First-principles data

CdAlSbTe (R3m)
functional: TPSSh
calculated band gap: 1.69 eV

MgZn5S2Te4 (P3m1), at a pressure of 6 GPa
functional: GLLB-SC
calculated band gap: 0.89 eV

SrAl2O4 (Pnma)
functional: DD-r²SCANH
calculated band gap: 7.79 eV
lab value: SrAl2O4 (P21): band gap 6.5 eV

AuAlS2 (R-3m)
functional: evGW@r²SCAN
calculated band gap: 2.75 eV